First-principles data

1. AgGaTe2 (space group I-42d): SCAN volume per atom 30.2 Å³/atom; vs experiment: volume = 29.51 Å³/atom (diffraction)
2. A15 Nb3Ge (space group Pm-3n): AM05 longitudinal sound speed cl 5.65 km/s, transverse sound velocity vt 2.79 km/s, ΘD 366 K; vs experiment: longitudinal speed of sound = 5.78 km/s (300 K), transverse speed of sound = 2.9 km/s (300 K), Debye temperature = 302 K
3. Ba2B10O17 (space group P-1): r2SCANh theoretical smallest valence-to-conduction band separation at the same k-point 7.47 eV
4. EuSe2 (space group I4/mcm): LAK a 6.496 Å, length of lattice vector c 7.836 Å; vs experiment: a = 6.396, c = 7.859 Å (tetragonal, single crystal, 273 K, single-crystal X-ray diffraction)
5. Li2WO3(TeO3) (space group P21/c): r2SCANh volume per atom 12.1 Å³/atom; vs experiment: volume = 12.21 Å³/atom (293 K, diffraction)
6. Tl2Cu2SnS4 (space group Ibam): r2SCAN+rVV10 a 5.266 Å, unit-cell edge length b 11.350 Å, length of lattice vector c 13.476 Å; vs experiment: a = 5.379, b = 11.268, c = 13.413 Å (175 K, diffraction, on the paper's own axes)
7. defect chalcopyrite CdGa2S4, on the r2SCAN structure: HSE06 with spin-orbit coupling theoretical bandgap 3.27 eV; vs experiment: band gap = 3.44 eV (single crystal, photoelectric measurements)
8. K3Cu3Th2S7 (space group Cmcm): DFT-PBE volume per atom 24.2 Å³/atom; vs experiment: K3Cu3Th2S7 (Pbcn): volume = 23.32 Å³/atom (273 K, diffraction)
9. rock salt EuTe: HSEsol K0 37 GPa; vs experiment: bulk modulus = 35.7 GPa (77.6 K)
10. B2 ScIr (space group Pm-3m): optB88-vdW formation enthalpy -1.14 eV atom⁻¹; vs experiment: formation enthalpy = -180 kJ/mol, or -0.93 eV per atom (give or take 0.031, by direct synthesis calorimetry)
11. α-Bi2O2(SeO3): r2SCAN+rVV10 volume per atom 15.7 Å³/atom; vs experiment: volume = 15.91 Å³/atom (293 K, diffraction)
12. YbAgGe (space group P-62m): B3LYP formation enthalpy -0.38 eV atom⁻¹